Simulation summary

La$_{2}$PtCuGe$_{2}$ (space group P$\bar{6}$m2) | DFT-PBEsol | cell volume per atom: 22 Å3/atom
Zn$_{8}$AgAu (space group P2/m) | DFT-PBEsol | cell volume per atom: 15 Å3/atom
In$_{2}$AlNAs$_{2}$ (space group P3m1), at the lattice parameters of In$_{2}$AlNSb$_{2}$ | PET-MAD-S 1.6 (machine-learned potential) | lowest optical phonon frequency at Γ (imaginary shown as negative): 45.50 1/cm
ReK2RbO4 (space group I-4), +0.8% (001) biaxial strain | DFT (r2SCAN) | lowest optical phonon frequency at Γ (imaginary shown as negative): 83.51 1/cm
Ag$_{5}$Au (space group Pmmm) | r2SCAN+SOC | density of states within about 0.2 eV of the Fermi energy: 0.247 states/eV per atom
Mg2Zn2S3Te (space group Amm2), -3.6% uniaxial strain along [010], other dimensions held | hybrid DFT (HSE06) | calculated band gap: 2.1 eV
BaRh$_{3}$Sn$_{2}$ (space group P6/mmm) | r2SCAN+SOC | cell volume per atom: 21 Å3/atom
CdZnSSe (space group R3m), at the lattice parameters of HgZnSSe | GLLB-SC | calculated band gap: 2.1 eV [experiment: Cd0.5Zn0.5S0.5Se0.5 (wurtzite, P63mc): band gap = 2.45 eV (film, 300 K, optical transmission)]
Zn$_{2}$Sn$_{2}$As$_{3}$Sb (space group C2), (001)-plane biaxial strain: -2.4% | hybrid DFT (HSE06) | calculated band gap: 0.5 eV
NiAg$_{3}$ (space group Pmmm) | MACE-MPA-0 (machine-learned potential) (remark: doubtful: it relaxed to a cell whose proportions differ from the given one's by over 8%) | Voigt–Reuss–Hill shear modulus: 31.10 GPa | VRH Young's modulus: 84.36 GPa | Poisson's ratio ν$_{H}$ in the Hill approximation: 0.356 | polycrystalline longitudinal sound velocity: 3.777 km/s | polycrystalline shear wave velocity: 1.785 km/s | Debye temperature derived from elastic moduli: 236.1 K
Ru2Ga3 (space group I4/mmm), +0.75% uniaxial strain along [100] | DFT-PBEsol (remark: without LO-TO splitting) | highest Γ-point phonon frequency: 239 1/cm
MgCaO$_{2}$ (space group R$\bar{3}$m), at the lattice parameters of MgCdO$_{2}$ | HSE06+BSE | binding energy E$_{bind}$ of the lowest momentum-direct exciton: 0.698 eV | lowest bright exciton energy: 5.893 eV | index of refraction n at a wavelength of 589 nm accounting for electron-hole attraction: 1.894
CaLiRbSe2 (space group I-4m2) | PET-OMAD-S (machine-learned potential) | incompressibility: 16 GPa
TlCdInI$_{6}$ (space group P312) | MACE-MPA-0 (machine-learned potential) | formation enthalpy: -0.7 eV per atom
SiGe$_{3}$ (space group R3m) | DFT (LDA) | calculated band gap: 0.4 eV
Ti$_{2}$TaGe$_{6}$ (space group C222) | DFT-PBEsol | calculated band gap: 0.0 eV
W$_{2}$Nb (space group Cmmm) | DFT (r2SCAN) | electron-phonon coupling strength λ: 0.202 | mean free path l$_{e}$ of conduction electrons at room temperature: 22.22 nm
fluorite-type magnesium hydride | DFT (LDA) | cell volume per atom: 8 Å3/atom [experiment: MgH2 (P42/mnm): volume = 10.27 Å³/atom (diffraction)]
Hf$_{2}$AlC MAX phase (space group P6$_{3}$/mmc) | AM05 | formation enthalpy: -0.7 eV per atom
Pt$_{3}$Al (space group Pm$\bar{3}$m) | r2SCAN+SOC | density of states within about 0.2 eV of the Fermi energy: 0.616 states/eV per atom | average electron speed at the Fermi level: 3.626 10⁵ m/s
CdZn$_{2}$SeTe$_{2}$ (space group P2) | PET-OMat-S (machine-learned potential) | cell volume per atom: 27 Å3/atom
ZrTi$_{3}$C$_{2}$S$_{2}$ (space group P3m1) | SevenNet-0 (machine-learned potential) | cell volume per atom: 13 Å3/atom
ilmenite-type cadmium metastannate, -1.5% strain applied along the [11$\bar{2}$0] axis | DFT (r2SCAN) | cell volume per atom: 13 Å3/atom
Ca$_{3}$Pb$_{6}$BiSb$_{2}$ (space group C2/m) | DFT (r2SCAN) (remark: without LO-TO splitting) | highest Γ-point phonon frequency: 164 1/cm
TaCu$_{2}$Al$_{3}$ (space group P4/mmm) | PET-OMat-S (machine-learned potential) | c$_{44}$: 71.79 GPa | Poisson's ratio ν$_{H}$ in the Hill approximation: 0.331 | polycrystalline longitudinal sound velocity: 5.153 km/s | polycrystalline shear wave velocity: 2.593 km/s | Debye temperature derived from elastic moduli: 355.6 K
ReNb2ZrS8 (space group P3m1), +1.6% (0001) biaxial strain | DFT (LDA) | magnetic moment: 0.0 Bohr magnetons per atom
CdZn$_{2}$SSe$_{2}$ (space group Cm), +1% strain applied along the [100] axis | DD-r2SCANH | calculated band gap: 2.5 eV
TiNbMoCu (space group F$\bar{4}$3m), biaxially strained by +1% in the (001) plane, cell otherwise fixed | HSEsol (remark: without LO-TO splitting) | highest Γ-point phonon frequency: 238 1/cm
ZnGa$_{3}$Si$_{4}$ (space group Imm2) | DFT-PBEsol | density of states within about 0.2 eV of the Fermi energy: 0.390 states/eV per atom
Cr$_{2}$Se$_{3}$S (space group Cm) | hybrid DFT (HSE06) (remark: doubtful: the cells may be in different spin or electronic states, so their differences needn't come from the stated change) | magnetic moment: 0.0 Bohr magnetons per atom
CoRh$_{3}$O$_{8}$ (space group R$\bar{3}$m) | DFT (r2SCAN) | magnetic moment: 0.2 Bohr magnetons per atom
Lu2O3 (space group Pnma) | MACE-MPA-0+D3(BJ) (machine-learned potential) | formation enthalpy: -3.8 eV per atom [experiment: Lu2O3 (C-type, Ia-3): formation enthalpy = -1878 kJ/mol]